First-principles data

According to Stillinger-Weber (force field), ZnS (space group P63mc) has a volume of 20 Å3/atom. In experiments on ZnS (8-layer polytype, P63mc), the volume is 19.71 Å³/atom (diffraction).
According to PET-MAD-S 1.6 (machine-learned potential), tetragonal ordered Sn₀.₅Ge₀.₅O₂ (space group I4₁md) (biaxially strained by +1.5% in the (001) plane) has a volume of 11 Å3/atom.
At the MACE-MPA-0 (machine-learned potential) level, cubic Ba₂HfZrO₆ (space group Fm3̄m) (external pressure of 3 GPa) shows a volume of 15 Å3/atom.
At the PET-OMat-S (machine-learned potential) level, trigonal PdAuSn₂ (space group P3̄m1) shows a volume of 22 Å3/atom.
At the PBEsol level, orthorhombic SrY₂CoO₅ (space group Immm) (biaxially strained by -1.2% in the (001) plane) shows a volume of 13 Å3/atom.
According to GFN1-xTB (tight binding), trigonal WTiS₂Se₂ (space group P3m1) (external pressure of 3 GPa) has a volume of 17 Å3/atom.
According to vdW-DF, Mo4SSe7 (space group Cm) has a volume of 23 Å3/atom.
According to LDA, Pt (space group Fm-3m) has a volume of 15 Å3/atom. When it is measured, the volume is 15.08 Å³/atom (diffraction).
At the PBE level, hexagonal NaSb (space group P6₃/mmc) (initially wurtzite) shows a volume of 38 Å3/atom. As measured, NaSb (P21/c) has a volume of 29.80 Å³/atom (diffraction).
According to PBE, orthorhombic CuNiF₄ (space group Cmmm) (uniaxial [100] strain of +3%) (remark: doubtful) has a volume of 12 Å3/atom.
According to PET-MAD-S 1.6+D3(BJ) (machine-learned potential), monoclinic Y₆GaAlN₈ (space group C2/m) has a volume of 13 Å3/atom.
According to PBE, trigonal CrTiHfN₃ (space group P3m1) (biaxially strained by -2% in the (0001) plane) has a volume of 10 Å3/atom.